Computed values

According to hybrid DFT (HSE06), MnRhTe in F-43m, cubic has a lowest zone-centre optic mode frequency (negative when imaginary) of 166.1 cm⁻¹.
According to DFT (PBEsol), Ti6InSb2 in P-62m, hexagonal has an incompressibility of 120 GPa.
According to r²SCAN+rVV10, Mg2CaI6 in C2/m, monoclinic has an average volume per atom of 36.5 Å^3/atom.
At the r²SCAN+D3(BJ) level, Al4PAs3 in Pmm2 shows a calculated band-gap energy of 1.63 eV.
According to PET-OMat-S (machine-learned potential), K2YbCl4 in I4/mmm has an average volume per atom of 31.5 Å^3/atom.
At the r²SCAN+D4 level, Bi2Sb2SeTe5 in C2/m shows a formation energy from the elements of -0.22 eV atom⁻¹.
At the DFT (PBEsol) level, ZnAl in R-3m, rhombohedral (remark: doubtful) shows a mean Fermi speed of 11.46 10⁵ m/s.
According to MACE-MPA-0 (machine-learned potential), ScAlN2 in R-3m has an average volume per atom of 10.0 Å^3/atom.
According to DFT (PBEsol), CsLiMgTe2 in C2/m has a G_VRH of 11.24 GPa, a Young's modulus (Voigt–Reuss–Hill average) of 28.43 GPa, a Poisson's ratio from the Hill-averaged bulk and shear moduli of 0.265, a longitudinal sound speed in the polycrystalline material of 2.920 km s⁻¹ and a transverse sound velocity vt of the polycrystalline aggregate of 1.651 km s⁻¹.
According to DFT (r2SCAN), ordered HgS0.25Se0.25Te0.5 in I-42m, tetragonal (-1.2% uniaxial deformation along [110]) has an energy relative to the unstrained structure of 0.558 meV per atom and an axial stress under uniaxial loading (tensile positive) of -0.479 GPa.
According to DFT (PBEsol), PbCu2O3 in Cmmm, orthorhombic has a lowest zone-centre optic mode frequency (negative when imaginary) of -120.0 cm⁻¹.
At the hybrid DFT (HSE06) level, HfVAl6 in P4/mmm shows an average volume per atom of 15.8 Å^3/atom.
At the PET-OMat-S (machine-learned potential) level, In3GaSb4 in I-42m shows a lowest zone-centre optic mode frequency (negative when imaginary) of 36.76 cm⁻¹, a mean κ_lat (T = 300 K) of 8.279 W m⁻¹ K⁻¹, a lattice contribution to the thermal conductivity normal to the c axis at 300 K of 8.486 W m⁻¹ K⁻¹, a lattice thermal conductivity κL along c at 300 K of 7.864 W m⁻¹ K⁻¹ and a κl,avg (300 K, no isotope scattering) of 8.314 W m⁻¹ K⁻¹.
According to MACE-MPA-0+D3(BJ) (machine-learned potential), ordered Mg0.5Cd0.25Zn0.25O in Cm, monoclinic has an average volume per atom of 13.0 Å^3/atom.
According to MS0, PbGeSiN4 in Imma, orthorhombic has a calculated minimum direct band gap of 0.509 eV.
At the LDA (VWN) level, HfSe2 in P63mc, hexagonal shows a calculated minimum direct band gap of 1.298 eV. In the lab, HfSe2 (1T, P-3m1) shows a smallest direct gap of 2.02 eV (reflectivity).
According to DFT (PBEsol), CsMgAs in P4/nmm, tetragonal has an incompressibility of 22 GPa.
At the r²SCAN+SOC level, SrGa2 in P6/mmm shows a density of electronic states g(E) within roughly 0.2 eV on either side of the Fermi level of 0.399 states/eV per atom and a mean Fermi speed of 5.658 10⁵ m/s.
According to DFT (r2SCAN), chalcopyrite AgGaS2 in I-42d (-4.5% biaxial strain in the (001) plane) (remark: without LO-TO splitting) has a top zone-centre optical mode of 371 cm⁻¹. When unstrained AgGaS2 (I-42d) is measured, the highest zone-centre phonon is 368 cm⁻¹ (a transverse E mode).
At the DFT (PBEsol) level, HfV2N in P4/nmm, tetragonal shows an average volume per atom of 12.5 Å^3/atom.
At the DFT (PBEsol) level, FeCo2Sb in I4/mmm, tetragonal (under biaxial strain of -1.5% in the (001) plane) shows a lowest zone-centre optic mode frequency (negative when imaginary) of 140.8 cm⁻¹.
At the DFT (LDA) level, HfGa7 in Fm-3m, cubic shows a density of electronic states g(E) within roughly 0.2 eV on either side of the Fermi level of 0.456 states/eV per atom.
At the SevenNet-0+D3(BJ) (machine-learned potential) level, YLuPSbO8 in I-4m2, tetragonal shows an incompressibility of 143 GPa.
At the DFT (r2SCAN) level, MgCdSeS in Pmm2 shows a highest Γ-point phonon frequency of the simulation cell of 275.9 cm⁻¹ and an excess enthalpy over a mechanical mixture of Pmmn MgCdS2 and Pmmn MgCdSe2 of 18.30 meV per atom.
According to PET-MAD-S 1.6 (machine-learned potential), MgTa2Sn in P4/mmm has a formation energy from the elements of 0.09 eV atom⁻¹.
At the hybrid DFT (HSE06) level, LiAlSiSe4 in I-4, tetragonal shows an average volume per atom of 24.3 Å^3/atom.
At the hybrid DFT (HSE06) level, In4Te3N in Pm-3m, cubic (remark: doubtful: it includes the strain energy of another functional's geometry) shows an excess enthalpy over a mechanical mixture of Fm-3m InTe and Fm-3m InN of 540.8 meV per atom.
At the DFT (PBEsol) level, Hg2CdSeTe2 in Cm, monoclinic shows a formation energy from the elements of -0.25 eV atom⁻¹.
At the DFT (r2SCAN) level, ordered Mg0.8Zn0.2O in I4/mmm, tetragonal (P = 6 GPa) shows a lattice parameter a of 2.948 Å, a c of 20.84 Å, a theoretical density of 4.449 g/cm^3, an average nearest-neighbor distance of 2.073 Å, a shortest Zn–neighbor distance in the first coordination shell of 2.084 Å and a longest Zn bond length in the first coordination shell of 2.115 Å.
According to PET-OMAD-S+D3(BJ) (machine-learned potential), BeHg4S5 in I-4, tetragonal has a G_VRH of 19.93 GPa, a Young's modulus (Voigt–Reuss–Hill average) of 54.57 GPa, a stiffness matrix element C11 of 89.00 GPa, a stiffness matrix element C12 of 55.18 GPa, a stiffness matrix element C13 of 62.35 GPa and a stiffness matrix element C33 of 87.24 GPa.
At the PET-OMAD-S (machine-learned potential) level, YAuCuSi2 in I-4m2, tetragonal shows a formation energy from the elements of -0.67 eV atom⁻¹.
According to hybrid DFT (HSE06), ordered Al0.25Ga0.75P0.5Sb0.5 in C2, monoclinic (under biaxial strain of -1% in the (100) plane) has a calculated band-gap energy of 1.71 eV.